First-principles data

Sn₂SbS₂I₃ (space group Cmcm), +1% biaxial strain in the (010) plane; rev-vdW-DF2; lattice constant a 4.323 Å; lattice constant b 13.95 Å; lattice constant c 16.19 Å; density 5.469 g/cm³; mean distance to the nearest neighbour 2.911 Å; shortest distance from S to its first shell of neighbours 2.632 Å; vs experiment: Sn2SbS2I3 (Cmcm): a = 4.275 Å (single crystal, single-crystal X-ray diffraction, on the paper's own axes); unstrained Sn2SbS2I3 (orthorhombic, Cmcm): density 5.44 g/cm³ (X-ray density)
In₃As₂Sb (space group Cm); r²SCAN+D4 (remark: doubtful: it includes the strain energy of another functional's geometry); formation energy -0.30 eV per atom
Ti₂CN (space group P4/mmm); rev-vdW-DF2; density of states within about 0.2 eV of the Fermi level 0.321 states/eV per atom; mean Fermi velocity 5.901 10⁵ m/s
Zn3InAlO6 (space group R3m), -3.6% uniaxial strain along [1-100], other dimensions held; GGA-PBEsol; mean distance to the nearest neighbour 1.931 Å; shortest distance from O to its first shell of neighbours 1.838 Å; longest distance from O to its first shell of neighbours 2.164 Å
MgSiSe₃ (space group Cm), at 1.5 GPa; rVV10 (remark: doubtful); hole mass (harmonic mean over directions) 0.609 m_e
In₂NiSn (space group P4/mmm); GGA-PBEsol (remark: doubtful: it includes the strain energy of another functional's geometry); formation energy -0.01 eV per atom
Cd₃SiO₅ (space group P4/nmm), +0.5% biaxial strain in the (001) plane; GGA-PBEsol; strain normal to the (001) plane -0.640 %
Ba₃GeSe₄ (space group Pm3̄m); revPBE; Poisson's ratio (Hill average) 0.259; longitudinal speed of sound in a polycrystal 3.600 km/s; transverse speed of sound in a polycrystal 2.054 km/s; elastic Debye temperature 206.7 K
alpha-SnO (space group P4/nmm), started as P4/nmm; r²SCAN+D3(BJ)-ATM; shear modulus (Hill average) 28.38 GPa; Young's modulus (Hill average) 69.67 GPa; elastic constant C11 107.5 GPa; elastic constant C12 94.65 GPa; elastic constant C13 13.08 GPa; elastic constant C33 34.90 GPa
Cu3Zn2O5 (space group R-3m); GGA-PBE; formation energy -0.69 eV per atom
ordered Hf₀.₅Zr₀.₅Si₂ (space group P2/c); MACE-MPA-0 (machine-learned potential); volume 16.2 Å³ per atom
Sc3Al2GaN6 (space group R3); GGA-PBE (remark: without LO-TO splitting); highest zone-center phonon 660 cm⁻¹
ordered In₀.₇₅Al₀.₂₅N (space group R3̄m); GGA-PBEsol; volume 11.5 Å³ per atom
Cs4V2S5 (space group Cm); r²SCAN; largest spin moment on one atom 1.523 μB
K₄Ag₂AsBi (space group Amm2); GGA-PBEsol (remark: without LO-TO splitting); highest zone-center phonon 212 cm⁻¹
HfZr₂TaSi₄ (space group Pmmm); GGA-PBE; volume 17.5 Å³ per atom